According to PBEsol, tetragonal Ag5MgP [P4/mmm, No. 123] has a formation energy of -0.02 eV/atom.

At the r2SCAN+rVV10 level, tetragonal CaO6Sn2Sr [I-42m, No. 121] shows a formation energy of -2.54 eV/atom.

At the PBE level, monoclinic MoO6W [C2/m, No. 12] shows a formation energy of -2.01 eV/atom.

According to PBEsol, Au3In4Sn2 [P-3m1] (P-3m1 order with 67% unlike pairs) has a formation energy of -0.22 eV/atom.

According to PBEsol, SiGe5P8 [Pm] has a formation energy of 0.20 eV/atom.

At the PBE level, tetragonal As2GeSn [I-42d, No. 122] (remark: doubtful: it includes the strain energy of another functional's geometry) shows a formation energy of 0.15 eV/atom.

At the PBEsol level, monoclinic C3GeNb3Sn [Pm, No. 6] shows a formation energy of 0.39 eV/atom.

At the LDA level, TiHfGe2Si2 [C2] (remark: doubtful: it includes the strain energy of another functional's geometry) shows a formation energy of -0.55 eV/atom.

At the r2SCAN+SOC level, rhombohedral BiSbSnTe4 [R3m, No. 160] (remark: doubtful: it includes the strain energy of another functional's geometry) shows a formation energy of -0.05 eV/atom.

At the PBEsol level, TiPtSi [Pnma] shows a formation energy of -1.08 eV/atom.

According to PBEsol, trigonal CCr3N3Ru [P3m1, No. 156] has a formation energy of -0.31 eV/atom.

At the LAK level, rhombohedral Si5Sn3 [R3m, No. 160] (remark: doubtful: it includes the strain energy of another functional's geometry) shows a formation energy of 0.20 eV/atom.

According to PBE, tetragonal BrClNa2 [P4/mmm, No. 123] has a formation energy of -1.58 eV/atom.

According to r²SCAN, CdMnTe2 [I-42d] (remark: not the ground state; doubtful: it includes the strain energy of another functional's geometry) has a formation energy of -0.56 eV/atom.

At the PBE level, hexagonal As3Co12Nd2P4 [P-6, No. 174] shows a formation energy of -0.61 eV/atom.

At the LDA level, rhombohedral BCGeV [R3m, No. 160] shows a formation energy of 0.16 eV/atom.

According to SCAN, LiBiHf2O6 [C2/m] (remark: doubtful: it includes the strain energy of another functional's geometry) has a formation energy of -2.78 eV/atom.

At the r2SCAN+rVV10 level, orthorhombic Si2TaTi [Cmmm, No. 65] (remark: doubtful: it includes the strain energy of another functional's geometry) shows a formation energy of -0.38 eV/atom.

According to PW91, hexagonal Co2MoP4V [P-6m2, No. 187] has a formation energy of -0.63 eV/atom.

According to PBE, monoclinic N4Nb3Ta [C2/m, No. 12] (remark: doubtful: it includes the strain energy of another functional's geometry) has a formation energy of -1.01 eV/atom.

According to MACE-MPA-0 (machine-learned potential), orthorhombic CoFeMn [Fmm2, No. 42] has a formation energy of 0.02 eV/atom.

At the PET-MAD-S 1.6 (machine-learned potential) level, hexagonal CGe [P63/mmc, No. 194] (remark: doubtful: it includes the strain energy of another functional's geometry) shows a formation energy of 0.79 eV/atom.

According to SevenNet-0 (machine-learned potential), perovskite LaO3Sc has a formation energy of -3.58 eV/atom.

At the PBE level, tetragonal FeLa2MoSi2 [P-4m2, No. 115] shows a formation energy of -0.42 eV/atom.

Experimentally, YAl3 (P63/mmc) has a formation enthalpy of -185.6 kJ/mol (Calvet calorimetry). At the PBEsol level, L12 YAl3 [Pm-3m] shows a formation energy of -0.45 eV/atom.

According to PET-MAD-S 1.6 (machine-learned potential), trigonal Hg2MgSeTe2 [P3m1, No. 156] has a formation energy of -0.54 eV/atom.

According to PBE, orthorhombic CdPbSSe [Pmm2, No. 25] has a formation energy of -0.47 eV/atom.

According to LDA, D0a Ni3Ta (remark: doubtful: it includes the strain energy of another functional's geometry) has a formation energy of -0.40 eV/atom.

At the PBE+U level, MnSbPO5 [C2/m] shows a formation energy of -2.27 eV/atom.

At the r²SCAN level, hexagonal O2SnZn [P-6m2, No. 187] (remark: doubtful: it includes the strain energy of another functional's geometry) shows a formation energy of -0.97 eV/atom.

At the revTPSS level, rhombohedral Hg3SSe3Zn [R3m, No. 160] (remark: doubtful: it includes the strain energy of another functional's geometry) shows a formation energy of -0.25 eV/atom.

According to PET-MAD-S 1.6 (machine-learned potential), Ag2CdSiSe4 [I-4] has a formation energy of -0.45 eV/atom.